{"formula": "Cs2MgFeH6", "sg": "P-3m1", "xc": "GGA-PBEsol", "remark": "doubtful", "hole mass (harmonic mean over directions) [m_e]": 9.150}
{"formula": "NaCl-type MgTe", "xc": "PBEsol+SOC", "volume [Å³ per atom]": 25.8, "experimental value": "MgTe (P63mc): volume = 32.42 Å³/atom (diffraction)"}
{"formula": "Pt2ZnGe2", "case": "slab cut parallel to the (11-20) plane, ca. 9 Å thick, in the ordered crystal's own setting, outermost Pt sites occupied by Ag", "xc": "HISS", "density of states within about 0.2 eV of the Fermi level [states/eV per atom]": 0.329}
{"formula": "ScSbSe2Te", "case": "S dopant on a Te site (next to 3 Sb) in a sheet, 1/6 substitution", "xc": "HSE12s", "remark": "doubtful", "electron affinity [eV]": 3.85}
{"formula": "BaCaAs2", "sg": "P-6m2", "xc": "HSE12", "calculated band gap [eV]": 0.78}
{"formula": "chalcopyrite ZnSnAs2", "case": "Mo dopant on a Sn site, 1/8 substitution", "xc": "HSE", "remark": "doubtful: it includes the strain energy of another functional's geometry", "substitution energy [eV]": 1.76}
{"formula": "Co6CuPd", "sg": "Pmm2", "xc": "HLE17", "net moment [μB per atom]": 1.30}
{"formula": "Rb2CaZn2S4", "sg": "C2/m", "xc": "GGA-PBEsol", "energy of formation [eV per atom]": -1.28}